Computed values

* Ca16Sn15SbO48 [P-1, triclinic]: r2SCANh net magnetic moment μ 0.00 Bohr magnetons per atom
* melilite-type Ba2ZnGe2O7: r2SCAN+rVV10 mass density 5.15 g/cm3, energy above the convex hull of competing phases -26 meV per atom, crystal binding energy relative to isolated atoms 5.27 eV/atom
* alpha-quartz GeO2 [P3121]: r²SCAN average volume per atom 13.6 Å³ per atom [experimental value: volume = 13.53 Å³/atom (diffraction)]
* Zn15SnTa8N24 [P1, triclinic]: r2SCANh net magnetic moment μ 0.00 Bohr magnetons per atom
* Ba15MnO4F24 [Cm], (010) surface: r²SCAN specific surface energy 0.42 J m⁻²
* ZrSn15S32 [R-3m]: r2SCANh net magnetic moment μ 0.00 Bohr magnetons per atom
* Ti3GaAl2 (10-12) [P-3m1, trigonal]: r²SCAN (remark: perhaps lowered by a distortion) specific surface energy 1.54 J m⁻²
* Sc2WO6 [P4_2/mnm, tetragonal]: r²SCAN formation enthalpy -3.20 eV/atom
* Sr2In2O5 [Pnma]: HSE calculated smallest direct band-gap energy Eg,dir 2.35 eV
* famatinite Cu3SbS4 [I-42m]: r2SCAN+rVV10 mass density 4.78 g/cm3, crystal binding energy relative to isolated atoms 3.75 eV/atom, DOS at the Fermi level 0.125 per eV per atom [experimental value: density = 4.52 g/cm³ (famatinite, given as specific gravity)]
* VCo2Ga4 [R-3m, rhombohedral]: r²SCAN formation enthalpy -0.20 eV/atom
* InAl7Ta16O48 [Fmmm]: r²SCAN net magnetic moment μ 0.00 Bohr magnetons per atom